Benchmark for AuCrS2 (R-3m)

Lattice constant a: calculated: DFT (PBE) 3.552 Å; DFT (PBEsol) 3.451 Å; hybrid DFT (HSE06) 3.558 Å | measured: 3.502 Å (powder X-ray diffraction)
Lattice constant c: calculated: hybrid DFT (HSE06) 21.28 Å; DFT (PBEsol) 21.26 Å; DFT (PBE) 21.35 Å | measured: 21.531 Å (powder X-ray diffraction)